| compound | symmetry | expt. | theory | formation energy from the elements [eV/atom] |
|---|---|---|---|---|
| caesium hexafluoroantimonate | R-3 | - | r2SCAN+rVV10 | -2.84 |
| LiSc₂Po₂Te₂ | P-3m1 | - | r2SCAN+rVV10 | -1.10 |
| Ba₂BiMgO₆ | Fm-3m | - | r²SCAN | -2.18 |
| CaBiO₂Cl | Cmcm | - | r2SCAN+rVV10 | -2.27 |
| Ho2PtZn | Fm-3m | - | r²SCAN | -0.89 |
| CsBa₃Si₄ | P2₁/m | - | GGA-PBE | -0.29 |
| orthorhombic caustic soda | - | formation enthalpy = -425.8 kJ/mol, or -1.471 eV/atom (298 K) | r2SCAN+rVV10 | -1.47 |
| SrAl₂GeO₆ | C2/c | - | r²SCAN | -2.85 |
| LiIrSe2 | P-3m1 | - | r2SCAN+rVV10 | -0.75 |
| PbTiGeO₆ | P312 | - | r2SCAN+rVV10 | -2.07 |
| CdI2-type germanium(II) iodide | P-3m1 | formation enthalpy = -77.83 kJ/mol (powder, 298 K, solution calorimetry) | r2SCAN+D4 | -0.31 |
| β-SnSe | Cmcm | formation enthalpy = -94.5 kJ/mol (β, 298 K) | r2SCAN+rVV10 | -0.46 |
| Mg₂SnSe₄ | I-4 | - | HSE06+D3 | -0.95 |
| ScPt₃B | Cmm2 | - | r²SCAN | -0.91 |
| LaNiSnH | Pnma | - | r2SCAN+rVV10 | -0.67 |
| Cs2NaTbCl6 | Fm-3m | - | r²SCAN | -2.47 |
| Ca₅Pd₂Ge | Fmmm | - | r²SCAN | -0.58 |
| SmZnPO | P4/nmm | - | r²SCAN | -2.04 |
| rubidium tetrachlorocadmate | I4/mmm | - | r2SCAN+rVV10 | -1.95 |
| LuBiO₄ | Cmmm | - | r2SCAN+rVV10 | -2.22 |
| NdTmS3 | Cmcm | - | r²SCAN | -2.42 |
| YCuSe₂ | P3m1 | - | r²SCAN | -1.42 |
| BaRu₂P₂ | I4/mmm | - | r²SCAN | -1.08 |
| K₂Li₃YO₄ | P-1 | - | r2SCAN+rVV10 | -2.27 |
| CaInN | P4/nmm | - | r2SCAN+rVV10 | -0.73 |
| Rh₇Ga₈ | R-3m | - | r²SCAN | -0.69 |
| NaInW2O8 | P2/c | - | r²SCAN | -2.26 |
| Mo₄Sb | P4/nmm | - | r²SCAN | 0.04 |
| KLuSnO₄ | Pmmn | - | r2SCAN+rVV10 | -2.55 |
| MgTi₃C₂ | P6₃/mmc | - | r²SCAN | -0.72 |
| LiMg2AlO4 | Cmmm | - | r²SCAN | -2.96 |
| Ho2RuPt | Fm-3m | - | r²SCAN | -0.89 |